trigonal GaAl2Sb3 [P3m1, trigonal], (11-20) surface, d_slab = 10.9 Å; DFT (PBEsol); ionization potential: 4.74 eV
orthorhombic ordered Hf0.25Zr0.75O2 [Pmm2, orthorhombic], V_Zr^{0} center (site 1 of 2), supercell size: 24 atoms, reference: pure elements; revTPSS (remark: doubtful: it includes the strain energy of another functional's geometry); formation energy: 16.95 eV
hexagonal CsMgCl3 [P6_3/mmc, hexagonal], (11-20) surface, d_slab = 7.4 Å; DFT (PBE); mean distance to the nearest neighbour: 2.693 Å; distance between the film's outermost nuclei: 6.721 Å; shortest distance between two atoms: 2.447 Å
Mo3ReS8 [Imm2], neutral S vacancy (site 4 of 4), 24-atom cell, from the pure elements; optB88-vdW (remark: doubtful: it includes the strain energy of another functional's geometry); formation energy: 1.97 eV
YAlO3, (11-20) surface slab, slab thickness of about 11 Å, surface indexed in the ordered cell; DFT (PBE); lattice constant a: 5.239 Å; lattice constant b: 7.456 Å; mean distance to the nearest neighbour: 1.950 Å; height between the outermost atoms: 9.867 Å
rhombohedral ordered Cd0.75Zn0.25Se0.25Te0.75 [R3m, rhombohedral]; DFT (r2SCAN); lattice constant a: 4.481 Å; lattice constant c: 44.06 Å
Nb [Im-3m], (110) surface, 9.3 Å film; DFT (PBE); surface energy: 2.08 J/m2 [experimental value: Nb (Im-3m): mean surface energy 2.1 J/m² (high temperature, near melting point)]
cubic Si7C [P-43m, cubic], C_Si^{0} center (next to 4 Si), supercell size: 32 atoms; DFT (PBE); density of states within about 0.4 eV of the Fermi level: 0.086 states/eV per atom
monoclinic ordered GaP0.5As0.5 [Cm, monoclinic]; PET-OMAD-S (machine-learned potential); formation energy: -0.35 eV/atom
CoNiSi4 [P4/mmm]; DFT (PBE); bulk modulus: 166 GPa
monoclinic ordered Sc0.8In0.2N [C2/m, monoclinic]; DFT (PBE); electron effective mass: 0.41 m_e
rhombohedral Ga2SbBi [R3m, rhombohedral], V_Ga^{0} center (next to 1 Bi and 3 Sb), supercell size: 28 atoms; r2SCAN+SOC; density of states within about 0.4 eV of the Fermi level: 0.272 states/eV per atom
tetragonal TiNbO4 [I-4m2, tetragonal], (100) surface, d_slab = 7.8 Å; revPBE; density of states within about 0.2 eV of the Fermi level: 0.177 states/eV per atom; largest spin moment on one atom: 0.001 μB
Li5PCl2 [P2/m], neutral Li vacancy (site 3 of 5), 32-atom cell; DFT (PBEsol) (remark: doubtful); net spin moment of the cell: 0.052 μB; largest spin moment on one atom: 0.011 μB
orthorhombic Ti3VO8 [Cmmm, orthorhombic], v_Ti^{0} center (site 1 of 2), supercell size: 24 atoms; DFT (PBEsol) (remark: doubtful); density of states within about 0.4 eV of the Fermi level: 0.313 states/eV per atom; spin polarisation near the Fermi level: -26.80 %
hexagonal NbWAlC [P6_3mc, hexagonal], V_W^{0} center, supercell size: 32 atoms; DFT (r2SCAN); density of states within about 0.4 eV of the Fermi level: 0.348 states/eV per atom
cubic Ba2Si [Fm-3m, cubic], (111) surface, d_slab = 13.9 Å; DFT (PBEsol); ionization potential: 2.01 eV
monoclinic ordered Sn0.25Si0.25Ge0.5O2 [P2, monoclinic]; SevenNet-l3i5 (machine-learned potential); bulk modulus: 211 GPa
orthorhombic AgCuNiSn [Pmn2_1, orthorhombic]; DFT (PBE); volume: 15.5 Å³/atom
monoclinic CdCl2 [C2/m, monoclinic], Ga_Cd center, 1 out of 12; HSE06@PBE; computed widest gap near the Fermi level: 2.619 eV; computed gap between filled and empty levels: 1.034 eV; net spin moment of the cell: 1 μB; largest spin moment on one atom: 0.329 μB [experimental value: undoped CdCl2 (R-3m): band gap 6.4 eV (single crystal, near-normal-incidence reflectance)]
GeSnO4 [Cmmm], (100) surface, 13.1 Å film; revPBE+D3 (remark: doubtful: it includes the strain energy of another functional's geometry); surface energy: 1.25 J/m2
rhombohedral ordered Ga0.5Al0.5P0.5Sb0.5 [R3m, rhombohedral], Ge_Al center, 1 out of 7; DFT (PBEsol); substitution energy: 0.88 eV
Ga2Al3P2As3 [Cm]; DFT (PBE); mean distance from Ga to its 4 nearest neighbours: 2.443 Å
alpha-LiFeO2-type LiInO2, (110) surface, d_slab = 9.2 Å; DFT (r2SCAN); mean distance to the nearest neighbour: 1.998 Å; distance between the film's outermost nuclei: 7.612 Å; shortest distance between two atoms: 1.888 Å
orthorhombic MoCr2Ge6 [C222, orthorhombic], (001) surface, d_slab = 13.4 Å; DFT (PBE) (remark: doubtful); mean distance to the nearest neighbour: 2.515 Å; distance between the film's outermost nuclei: 11.47 Å; shortest distance between two atoms: 2.399 Å
L12 MnNi3 [Pm-3m]; DFT (PBE); magnetic moment: 1.16 μB/atom [experimental value: saturation moment per atom 1.1 μB (Cu3Au(L1_2) type, ordered, extrapolated to 0 K, highest reported value)]
trigonal WSTe [P-3m1, trigonal], 2D sheet, layer count 3; PBE+D3(BJ) (remark: doubtful); electron affinity: 4.64 eV
tetragonal BaAl2Te4 [I422, tetragonal], (100) surface, d_slab = 12.7 Å; DFT (PBEsol); mean distance to the nearest neighbour: 2.758 Å; distance between the film's outermost nuclei: 11.43 Å; shortest distance between two atoms: 2.622 Å
rhombohedral Ca2N [R-3m, rhombohedral], (11-20) surface, d_slab = 7.1 Å; DFT (PBEsol); mean distance to the nearest neighbour: 2.218 Å; distance between the film's outermost nuclei: 5.363 Å; shortest distance between two atoms: 2.174 Å
stannite-type Cu2CdSnTe4, Pd_Cu center, 1 out of 8; DFT (PBEsol); computed gap between filled and empty levels: 0.000 eV
hexagonal MoP [P-6m2, hexagonal], (11-20) surface, d_slab = 11.2 Å; DFT (PBEsol); density of states within about 0.2 eV of the Fermi level: 0.727 states/eV per atom
cubic GeNiSi [F-43m, cubic], (110) surface, d_slab = 3.9 Å; DFT (PBE); surface energy: 0.98 J/m2